When aluminum scandium oxide (AlScO$_{3}$) (#156) is calculated with WC, the calculated smallest valence-to-conduction band gap at the same k-point is 3.493 eV. We ran r²SCAN+D3(BJ) on moschelite (HgI) (#139) (+0.75% uniaxial strain along [100]) and found that its calculated smallest valence-to-conduction band gap at the same k-point is 2.189 eV. When rubidium indium sulfide (RbInS$_{2}$) (#122) (at 4.5 GPa) is calculated with LDA, the calculated smallest valence-to-conduction band gap at the same k-point is 1.764 eV. We ran HSE06 on tin zirconium titanium oxide (Sn$_{2}$ZrTiO$_{6}$) (#25) and found that its calculated smallest valence-to-conduction band gap at the same k-point is 2.668 eV. When MoSSe (#187) (-2.4% uniaxial strain along [1-100], other dimensions held) is calculated with GW (G0W0@PBEsol), the calculated smallest valence-to-conduction band gap at the same k-point is 1.536 eV. We ran PBEsol on Mg$_{6}$SeTe$_{5}$ (#156) and found that its calculated smallest valence-to-conduction band gap at the same k-point is 1.976 eV. When lead titanium tin oxide (Pb$_{2}$TiSnO$_{6}$) (#225) (+2% uniaxial strain along [110]) is calculated with HSEsol (remark: doubtful: the step to a band edge, which was taken from another method's bands, may not hold here), the calculated smallest valence-to-conduction band gap at the same k-point is 4.026 eV. When TiSiC2 (P63mc) (on the lattice of ZrSiC2) is calculated with PBE, the calculated smallest valence-to-conduction band gap at the same k-point is 1.059 eV. We ran LDA on barium strontium zirconium oxide (BaSrZr$_{2}$O$_{6}$) (#38) (+1.2% biaxial strain in the (001) plane) and found that its calculated smallest valence-to-conduction band gap at the same k-point is 3.325 eV. When a freestanding sheet of BiSbSe$_{3}$ (+2.4% biaxial strain in its plane) is calculated with PBEsol, the calculated smallest valence-to-conduction band gap at the same k-point is 0.928 eV. We ran PBE+D3(BJ) on β-GaSe (#194) (+2.4% biaxial strain in the (0001) plane, other dimensions held) and found that its calculated smallest valence-to-conduction band gap at the same k-point is 0.399 eV. As measured, unstrained GaSe (P63/mmc) has a smallest direct gap of 1.97 eV (powder, diffuse reflectance). When Al$_{3}$B$_{5}$N$_{8}$ (#8) (-2% uniaxial strain along [100]) is calculated with HSE06@PBE, the calculated smallest valence-to-conduction band gap at the same k-point is 4.529 eV.